| Compound | Space group | Theory | m<sub>h</sub>* (harmonic average over directions) [mₑ] | lab value |
|---|---|---|---|---|
| stannous selenide | P2<sub>1</sub>/m | rVV10 | 0.175 | SnSe (orthorhombic Pnma (layered, black-phosphorus-like)): hole mass = 0.2 m_e (Shubnikov-de Haas oscillations) |
| C2Cl4N3P | Cmcm | DFT-LDA | 1.468 | - |